Computed values

| formula | symmetry | system | measured | functional | remark | result |
|---|---|---|---|---|---|---|
| ordered In0.5Al0.5N | Pm | substitutional carbon on the nitrogen site (CN) (site 2 of 8), 6.25% C substitution | In0.5Al0.5N (alloy, wurtzite, P63mc): optical gap 2.56 eV (film, sputtered on sapphire, degenerate n-type 10^20-10^21 cm-3, Burstein-Moss shifted) | PBEsol | doubtful: the k-mesh, or the interpolation on it, may be too coarse | calculated largest spacing between adjacent energy levels near the Fermi level 0.593 eV; calculated E_LUMO − E_HOMO 0.000 eV |
| MoTe2 | P63mc | sheet, 2 layers | MoTe2 (P63/mmc): electron affinity 4.14 eV (film, 5.6 nm, UPS valence edge combined with the Tauc gap) | LDA | - | E_vac − E_CBM 4.1 eV |
| MgYAu2 | P4/mmm | neutral Y vacancy, 32-atom cell, from the pure elements | - | TM | - | formation energy E_f 2.2 eV |
| LuSbI6 | C2 | nanosheet, 2-layer-thick film | - | r2SCAN+D4 | - | E_vac − E_CBM 3.5 eV |
| CsNaTiO3 | Cmcm | V substituting for Ti, 1 in 8 | - | optB88-vdW | - | calculated E_LUMO − E_HOMO 0.885 eV |
| Fe2Ir | C2/m | - | - | PBEsol | doubtful: it relaxed to a cell whose proportions differ from the given one's by over 8% | density of states within about 0.2 eV of the Fermi energy 1.125 states/eV per atom; spin polarisation of the electronic states near the Fermi level 4.23 %; max. atomic spin moment m_s 2.262 μB |
| Co3Cu2Al8 | Cmmm | - | - | PBEsol | - | volume per atom 14 Å³ per atom |
| Ga3AlSe4 | P63mc | neutral Ga vacancy (site 2 of 3), 48-atom cell | - | r2SCAN+D3(BJ) | - | mean outward NN displacement Δr around the defect -0.600 angstrom; maximum atomic displacement in the host lattice 1.207 angstrom |
| Mn4Pd5Ag | P4/mmm | - | - | WC | not the ground state | density of states within about 0.4 eV of the Fermi energy 0.451 states/eV per atom; spin polarisation of the electronic states near the Fermi level -27.94 %; max. atomic spin moment m_s 3.980 μB |
| VW2GeSi5(110) surface | I4mm | 4.5 Å thick film | - | rMS-RPBEl | - | density of states within about 0.2 eV of the Fermi energy 0.617 states/eV per atom |
| TiTa2Nb2(110) surface | C2/m | 4.3 Å thick film | - | r2SCAN+SOC | - | work function 4.1 eV |
| CoAlF6(10-10) surface | R-3 | 7.2 Å thick film | - | HSEsol | - | max. atomic spin moment m_s 3.317 μB |